Simulation summary

* KTlS(1 0 0) surface in P2_1/m, 11.1 Å film: HSE06 hybrid DFT calculated energy band gap 2.18 eV
* In2SbTe(1 1 0) surface in P4/mmm, 9.1 Å film: MS-B86bl density of states N(E) averaged over approximately EF ± 0.2 eV 0.363 states/eV per atom
* MnFe3Co, (010) thin film, about 8 Å thick (on the ordered crystal's own axes), with Ni for the outermost Mn: DFT (PBEsol) density of states N(E) averaged over approximately EF ± 0.2 eV 1.231 states/eV per atom, spin polarization near EF -2.75 %, largest local spin magnetic moment μ_spin 2.717 μB
* SrTl in Pm-3m: r2SCAN meta-GGA average volume per atom 33.7 Å³/atom; vs experiment: volume = 32.92 Å³/atom (diffraction)
* cadmium silicon phosphide chalcopyrite, Ru_Cd, 1 in 8: PET-OMat-S+D3(BJ) (machine-learned potential) substitution energy E_sub 1.01 eV
* VGeSb(1 0 0) surface in P4/nmm, 7.2 Å film: DFT (PBEsol) mean nearest-neighbour distance 2.607 Å, vertical distance between the film's topmost and bottommost nuclei 5.559 Å, shortest interatomic distance 2.500 Å
* CaPtSn in P31m, Zn_Sn, 1 in 9: r²SCAN+SOC density of states N(E) averaged over approximately EF ± 0.4 eV 0.437 states/eV per atom
* MnCo2 in Fd-3m: PBEsol+DMFT max. long-lived d moment (PM state) 3.592 μB, largest equal-time local magnetic moment of any d shell 3.744 μB
* CuZnAs(11-20) surface in P6_3mc, 4.1 Å film: r2SCAN meta-GGA surface energy per unit area 0.49 J m⁻²
* ordered In0.75Ga0.25As in R3m, neutral H_i, 48-atom cell, from the pure elements: r2SCAN meta-GGA (remark: doubtful) defect formation enthalpy ΔHf 1.20 eV
* Ti5Rh4Pt in P4/mmm: DFT-LDA (remark: doubtful: it includes the strain energy of another functional's geometry) enthalpy of formation -0.79 eV per atom
* HfZr5GaBi2 in Amm2: DFT-LDA (remark: doubtful: it includes the strain energy of another functional's geometry) alloy formation enthalpy from the P-62m parent compounds Hf6GaBi2 and Zr6GaBi2 -13.84 meV atom⁻¹
* Rb2Cu2ZrS4(0 1 0) surface in C2/m, 5.7 Å film: r²SCAN+rVV10 electron affinity χ 2.37 eV
* sodium peroxide in Cmce: N12-SX calculated energy band gap 4.60 eV
* Y3AgAl3Ge2 in P-62m: PET-OMat-S (machine-learned potential) (remark: without LO-TO splitting) ω_max(Γ) 270 cm-1
* scheelite-type barium tungstate in I4_1/a: DFT (PBEsol) length of lattice vector a 5.606 Å, c-axis lattice parameter 12.55 Å; vs experiment: a = 5.604, c = 12.708 Å (X-ray powder diffraction)
* LaY3O6 in R3, neutral La vacancy, 70-atom cell: DFT-LDA total spin magnetic moment of the cell 3 μB, largest local spin magnetic moment μ_spin 0.623 μB
* EuLaI4 in C2/c, Ti_Eu, 1 in 4: HSE06 hybrid DFT (remark: doubtful) density of states N(E) averaged over approximately EF ± 0.4 eV 0.106 states/eV per atom
* CdZn2SeTe2(1 0 0) surface in I-4m2, 6.4 Å film: DFT (PBEsol) surface energy per unit area 0.33 J m⁻²
* MgBeSn2As4 in I-4: DFT (PBEsol) elastic stiffness coefficient c44 38.25 GPa, ν (Hill average) 0.286, longitudinal wave speed cL in a polycrystal 4.512 km/s, shear sound speed (polycrystalline) 2.469 km/s, elastic Debye temperature θD 281.9 K, directionally averaged hole effective mass (harmonic mean) 0.111 mₑ
* W2S2SeTe in P3m1, neutral S vacancy (site 2 of 4), 36-atom cell: r²SCAN+rVV10 average outward displacement of the defect's nearest neighbors -0.006 Å, greatest distance moved by any host atom 0.079 Å
* Sc4Pb5Ge3 in Cm: DFT (PBEsol) average volume per atom 22.5 Å³/atom
* TiRu2Ni in P4/mmm: DFT (PBEsol) calculated energy band gap 0.00 eV
* ordered In0.125Ga0.625Al0.25Sb in P1, neutral V_Sb (site 1 of 8), 32-atom cell, from the pure elements: HSE06 hybrid DFT (remark: doubtful: it includes the strain energy of another functional's geometry) defect formation enthalpy ΔHf 3.11 eV